DFT results

TaMoIr4Co2 in C2, 2 + 2 superlattice / GGA-PBEsol / cell volume per atom: 13.6 Å^3/atom
δ-AuSn / GGA-PBEsol / cell volume per atom: 22.6 Å^3/atom; vs experimental value: volume 22.35 Å³/atom (diffraction)
CdTiAl2 in P4/mmm / MACE-MPA-0 (machine-learned potential) / cell volume per atom: 16.8 Å^3/atom
monoclinic TaNb3Co2Ni2 in Cm, 2 + 2 superlattice / SevenNet-l3i5 (machine-learned potential) / cell volume per atom: 14.2 Å^3/atom
tetragonal CoInSn in P4/nbm, 2 + 2 superlattice / MACE-MPA-0 (machine-learned potential) / cell volume per atom: 18.6 Å^3/atom
β-Ti3Au / GGA-PBEsol / cell volume per atom: 16.0 Å^3/atom; vs experimental value: volume 16.54 Å³/atom (diffraction)
orthorhombic Hf2ZrScNb4 in Cmm2, 2 + 2 superlattice / vdW-DF2 / cell volume per atom: 21.5 Å^3/atom
monoclinic Cu2AlInBr8 in C2, 1 + 1 superlattice / GGA-PBEsol / cell volume per atom: 29.8 Å^3/atom
rhombohedral Sc4Ir2CoNi in R-3m, 1 + 1 superlattice / GGA-PBEsol / cell volume per atom: 15.6 Å^3/atom
trigonal Co4PdPtNi6 in P3m1, 1 + 1 superlattice / EAM (force field) / cell volume per atom: 11.7 Å^3/atom
3R-NbS2 in R3m / DFT-LDA / cell volume per atom: 18.0 Å^3/atom
LaCoIn2Bi in P4/mmm / HSE06 hybrid DFT / cell volume per atom: 25.5 Å^3/atom
hexagonal MgPtAl in P6_3/mmc / BEEF-vdW / cell volume per atom: 16.5 Å^3/atom
tetragonal HfTiZr2Ta4Ge4 in P4mm, 2 + 2 superlattice / GGA-PBEsol / cell volume per atom: 17.8 Å^3/atom
PtGeSe in P213 / r2SCAN meta-GGA / cell volume per atom: 18.6 Å^3/atom; vs experimental value: PtGeSe (Pca21): volume 18.24 Å³/atom (diffraction)
FeCoPt6 in Fm-3m, 1 + 1 superlattice / EAM (force field) / cell volume per atom: 13.9 Å^3/atom
hexagonal Cu3Ir in P6_3/mmc / PET-OMAD-S (machine-learned potential) / cell volume per atom: 12.1 Å^3/atom
Sc2Te3 in I41md / r2SCAN meta-GGA / cell volume per atom: 42.9 Å^3/atom; vs experimental value: Sc2Te3 (Fddd): volume 29.41 Å³/atom (298 K, diffraction)
rhombohedral Ti2GaC in R3m / GGA-PBEsol / cell volume per atom: 13.4 Å^3/atom
CdNiSn2N4 in I-4, 1 + 1 superlattice / SevenNet-l3i5 (machine-learned potential) / cell volume per atom: 14.8 Å^3/atom
tetragonal MoWCoNi in P4/nmm, 1 + 1 superlattice / DFT-LDA (remark: doubtful) / cell volume per atom: 12.4 Å^3/atom
trigonal Cs2BiSbS4 in P3m1, 3 + 3 superlattice / PET-OMAD-S (machine-learned potential) / cell volume per atom: 28.9 Å^3/atom
tetragonal MoRh2Ga in I4/mmm / GGA-PBEsol / cell volume per atom: 14.0 Å^3/atom
MgCu2SnSe4 in P-42m / r2SCAN meta-GGA / cell volume per atom: 24.0 Å^3/atom
tetragonal In2Ga2PN2Sb in P-4, 2 + 2 superlattice / r2SCAN meta-GGA / cell volume per atom: 19.2 Å^3/atom
tetragonal MnCoFe2 in P4/mmm, 4 + 4 superlattice / PET-OMat-S (machine-learned potential) / cell volume per atom: 11.3 Å^3/atom
CrB-type YGe / HSE06 hybrid DFT / cell volume per atom: 22.6 Å^3/atom
trigonal TaNbS4 in P-3m1, 2 + 2 superlattice / r2SCAN+D3(BJ) / cell volume per atom: 19.4 Å^3/atom
orthorhombic HfNb2 in Cmcm / HSE06 hybrid DFT / cell volume per atom: 19.4 Å^3/atom
tetragonal Li4AgAuSb2 in P-4m2, 1 + 1 superlattice / GGA-PBEsol / cell volume per atom: 17.4 Å^3/atom
tetragonal KCuC2 in P4_2/mmc / r2SCAN meta-GGA / cell volume per atom: 22.5 Å^3/atom; vs experimental value: volume 22.92 Å³/atom (diffraction)
tetragonal FePtNiCu in I-4m2 / DFT-LDA / cell volume per atom: 11.8 Å^3/atom